First-principles data

Compound & Symmetry & Case & measured & Method & Remark & Result \\
\hline
CdCl$_2$ & R$\bar{3}$m & - & - & DFT (LDA) & the highest polar mode's & ν$_{TO}$(Γ) 209 cm-1 \\
Cs$_2$HgSn$_3$Se$_8$ & P2$_1$2$_1$2$_1$ & - & volume 33.20 Å³/atom (293 K, diffraction) & rVV10 & - & mean atomic volume 34.2 Å³/atom \\
Ti3AlC2 & P63/mmc & - & - & revTPSS & - & formation energy -0.86 eV/atom \\
rocksalt KCl & - & - & electronic permittivity 2.13 (NaCl structure, square of refractive index) & PBE0 & - & high-frequency dielectric constant 2.19 \\
Cs$_2$HgSn$_3$S$_8$ & P2$_1$2$_1$2$_1$ & - & band gap 2.72 eV (orthorhombic) & HSE06+D3 & - & calculated band-gap energy 2.62 eV \\
GdVO$_4$ & I4$_1$/amd & - & a = 7.218, c = 6.356 Å (zircon, X-ray powder diffraction) & r2SCAN+D4 & - & lattice constant a 7.193 angstrom; unit-cell parameter c 6.332 angstrom \\
sillenite Bi$_{12}$GeO$_{20}$ & - & - & a = 10.14 Å (single crystal) & LAK & - & lattice constant a 10.367 angstrom \\
Ba$_2$ZnV$_2$O$_8$ & P2$_1$/c & - & - & HSEsol & - & calculated minimum direct energy gap 5.30 eV \\
LiCrGe$_2$O$_6$ pyroxene & - & - & - & PBE0 & - & modulus of elasticity in shear (isotropic) 64.5 GPa; aggregate Young's modulus 161 GPa; isotropic Poisson's ratio 0.249; C$_{11}$ 203 GPa; C$_{12}$ 85.1 GPa; C$_{13}$ 66.1 GPa \\
orthorhombic ZnSiN$_2$ & - & - & a = 5.246, b = 6.28, c = 5.022 Å (powder XRD, on the paper's own axes) & revPBE & - & lattice constant a 5.308 angstrom; b-axis lattice constant 6.344 angstrom; unit-cell parameter c 5.095 angstrom \\
MnWO4 & P2/c & - & - & LAK & - & calculated band-gap energy 2.23 eV \\
BeAl2O4 & Pnma & - & - & revPBE & - & C$_{33}$ 467 GPa; C$_{44}$ 130 GPa; C$_{66}$ 123 GPa \\
fluorite-type CoSi2 & Fm-3m & - & volume 12.87 Å³/atom (diffraction) & BEEF-vdW & - & mean atomic volume 12.8 Å³/atom \\
Nb4AlC3 & P63/mmc & - & - & RPBE & - & bulk elastic modulus 208 GPa \\
C40 VSi$_2$ & - & - & a = 4.562, c = 6.359 Å (hexagonal, CrSi2 type) & BEEF-vdW & - & lattice constant a 4.553 angstrom; unit-cell parameter c 6.358 angstrom \\
AlB2-type ScB$_2$ & P6/mmm & - & - & optB88-vdW & - & C$_{33}$ 375 GPa; C$_{44}$ 181 GPa; C$_{66}$ 220 GPa \\
K$_2$PdSe$_{10}$ & Pbam & cell and ions relaxed in r2SCAN+rVV10 & - & hybrid DFT (HSE06) & - & calculated band-gap energy 1.62 eV \\
cubic CaZrO$_3$ & - & - & - & rev-vdW-DF2 & - & calculated minimum direct energy gap 3.65 eV \\
H$_4$B$_2$O$_4$ & P2$_1$/c & - & volume 8.98 Å³/atom (273 K, diffraction) & hybrid DFT (HSE06) & - & mean atomic volume 11.0 Å³/atom \\
C15 LaRh$_2$ & - & - & - & HSE06+D3 & - & formation energy -0.89 eV/atom \\
orthorhombic PdS2 & Pbca & - & a = 5.46, b = 5.541, c = 7.531 Å (powder, on the paper's own axes) & B3LYP & it relaxed far from the starting structure & lattice constant a 5.525 angstrom; b-axis lattice constant 5.619 angstrom; unit-cell parameter c 15.678 angstrom \\
SbSeI & Pnma & - & volume 31.15 Å³/atom (diffraction) & hybrid DFT (HSE06) & - & mean atomic volume 34.0 Å³/atom \\
V$_2$AlC MAX phase & - & - & - & RPBE & the same as without the splitting, since it is a metal in RPBE & ω$_{max}$(Γ) with LO-TO splitting 682 cm-1 \\
cristobalite-type BPO4 & I-4 & - & - & HSE06+D3 & - & calculated minimum direct energy gap 9.89 eV \\